DFT results

Formula & Space group & System & Theory & Remark & Result & observed \\
\hline
Rb2LiAlF6 & P-3m1 & -3% biaxial strain in the (11-20) plane & DFT-HSE06 & without LO-TO splitting & highest-frequency Γ mode without LO–TO splitting 731 1/cm & - \\
AgKH2 & No. 160 & - & DFT-r2SCAN & - & ΔE_f 0.3 eV atom⁻¹ & - \\
chalcopyrite AgGaS2 & I-42d & +1.5% uniaxial strain along [001] & N12 & - & ε(0) 9 & unstrained AgGaS2 (I-42d): static permittivity = 8.41 (average over crystal directions) \\
NaGeAs & No. 186 & at the lattice parameters of NaGeP & DFT-HSE06 & - & calculated smallest direct gap 2.018 eV & - \\
ZnHgS2 & No. 31 & - & DFT-r2SCAN & - & lowest zone-center optical phonon frequency (negative if imaginary) 13.07 1/cm & - \\
WTaMoRu & No. 99 & at the lattice parameters of TiTaMoRu & DFT-HSE06 & - & density of states within about 0.2 eV of the Fermi energy 0.411 states/eV per atom; Fermi-surface average of v_F 4.609 10⁵ m/s & - \\
CsAgH4N2 & No. 6 & - & DFT-HSE06 & - & calculated smallest direct gap 2.919 eV & - \\
HfZr3SSe7 & No. 156 & - & TM & - & reciprocal of the direction-averaged inverse hole effective mass 0.284 m₀ & - \\
MgY2O4 & No. 74 & - & vdW-DF-cx & - & calculated energy gap 3.6 eV & - \\
hexagonal Pd2Ge & P-62m & +3% biaxial strain in the (0001) plane, other dimensions held & AM05 & - & density of states within about 0.2 eV of the Fermi energy 0.264 states/eV per atom & - \\
MnCoS2 & P-4m2 & - & rVV10 & - & lowest zone-center optical phonon frequency (negative if imaginary) 225.8 1/cm & - \\
InSbTe3 & R3m & +3% shear strain between [1-100] and [0001] & HSE06+D3(BJ) & - & calculated smallest direct gap 0.880 eV & - \\